Be3ZnO3Se (Pm), +1.5% uniaxial strain along [100]; PBEsol (remark: doubtful: the gap is so narrow that the bands may be inverted); me* 0.36 m0
ZrHfSe3Te, 2D form; PBE (remark: doubtful); DOS within ~0.2 eV of EF 0.123 states/eV per atom
rock-salt ZrN, (001) plane strained biaxially by +2%, remaining dimensions unchanged; PET-MAD-S 1.6 (machine-learned potential) (remark: without LO-TO splitting); maximum zone-center phonon frequency (no LO-TO splitting) 472 1/cm
In3ScY2N6 (C2); PBEsol; volume 12.9 Å³/atom
Sr2BiTaO6 (R-3); optB88-vdW; computed minimum direct energy gap 2.565 eV
PdAu2InSn (P3m1); PET-OMat-S (machine-learned potential); formation enthalpy -0.22 eV/atom
PbZrSr2O6 (Pmm2); PBEsol; volume 14.7 Å³/atom
AlLiTe2 (I-42d); PBEsol; ρ_calc 4.064 g/cc; mean nearest-neighbor separation 2.653 angstrom; unit-cell parameter a 6.341 angstrom; unit-cell edge length c 11.75 angstrom; mean distance between the lithium site and the 4 closest atoms 2.739 angstrom [experiment: a = 6.351, c = 11.691 Å]
PbCaTe2 (P4/mmm), +0.8% biaxial strain parallel to (001); PBE; volume 34.7 Å³/atom
ordered Ge0.75Si0.25O2 (C2), +1% strain applied along the [100] axis; PET-OMat-S (machine-learned potential); volume 15.6 Å³/atom
Sn3Hf3N8 (R-3m); PET-OMAD-S (machine-learned potential); min. optical phonon freq. at Γ (imag. as negative) 64.40 1/cm
ordered Hf0.5Ti0.5 (Cm); PBEsol; unit-cell parameter a 10.93 angstrom; lattice parameter b 3.058 angstrom; unit-cell edge length c 7.116 angstrom; ρ_calc 9.772 g/cc; mean nearest-neighbor separation 2.931 angstrom; angle β between the conventional lattice vectors a and c 104.0 °
Cd3ZnBr8, sheet; RPBE; VBM depth below vacuum 6.93 eV
BiSbSe3 (R3m); r²SCAN+D3(BJ); elastic modulus C13 19.65 GPa; elastic modulus C33 37.40 GPa; elastic modulus C44 19.61 GPa; Poisson's ratio (Hill) 0.243
CoTi2ZrSi4 (Pm); PET-OMat-S (machine-learned potential) (remark: without LO-TO splitting); maximum zone-center phonon frequency (no LO-TO splitting) 449 1/cm
CaB2PtO6 (R-3); HSE06@PBE; computed band-gap energy 3.89 eV